{"formula": "iron monoboride", "sg": "Pnma, No. 62", "case": "↑↑ spin arrangement", "xc": "DFT (LDA)", "volume [Å³/atom]": 7.6, "experimental value": "FeB (Pnma): volume 8.23 Å³/atom (300 K, diffraction)"}